Formula & Symmetry & System & Method & Remark & Result & measured \\
\hline
TlGaSSe & P-6m2 & - & PBE+D3(BJ) & - & E$_{form}$ -0.35 eV per atom & - \\
GeBi$_{2}$STe$_{3}$ & - & isolated sheet, +4.5% uniaxial strain in its plane, at right angles to a shortest lattice vector & HSE06 & doubtful: the step to a band edge, which was taken from another method's bands, may not hold here & E$_{vac}$ − E$_{VBM}$ 5.61 eV & - \\
HgCdSe2 & P3m1 & +4.5% shear strain between [1-100] and [0001] & Stillinger-Weber (force field) & - & lowest zone-centre optic mode frequency (negative when imaginary) 58.28 cm-1 & - \\
NbP (niobium phosphide) & I4$_{1}$md & - & PET-MAD-S 1.6 (machine-learned potential) & - & bulk elastic modulus 169 GPa & bulk modulus = 207 GPa (synchrotron XRD in a diamond anvil cell) \\
NbWS$_{2}$Se$_{2}$ & P3m1 & -2.4% biaxial strain in the (0001) plane & PBE+D3(BJ) & - & average volume per atom 18.4 A^3/atom & - \\
In$_{2}$GaAlO$_{6}$ & P-6m2 & +3% uniaxial strain along [0001], other dimensions held & HSE06@PBE & - & calculated band gap 2.96 eV & - \\
HfZr$_{3}$O$_{8}$ & C222 & - & mBJ & - & CBM effective mass 0.81 m_e & - \\
CaBe$_{2}$As$_{2}$ & P-3m1 & -2% uniaxial strain along [0001] & r2SCAN & without LO-TO splitting & highest phonon wavenumber at q = 0 (without LO–TO splitting) 492 cm-1 & - \\
MgZn3O4 & Amm2 & -1.2% uniaxial strain along [010] & PBEsol & - & average volume per atom 11.8 A^3/atom & - \\
Fe$_{2}$RhCo & P4/mmm & - & PBEsol & - & magnetic moment 2.14 μB/atom & - \\
Pb3ZrTi2O9 & Pmm2 & -1% biaxial strain in the (001) plane & PBEsol & - & unit cell dimension a 3.918 Å; cell parameter along the b axis 11.65 Å; lattice parameter c 4.387 Å; mass per unit volume 7.899 g/cm3; average distance from each atom to its closest neighbor 2.011 Å; shortest Ti–neighbor distance in the first coordination shell 1.752 Å & - \\
MnPtCo$_{2}$Ni$_{4}$ & Pmm2 & - & AM05 & doubtful: it includes the strain energy of another functional's geometry & E$_{form}$ -0.01 eV per atom & - \\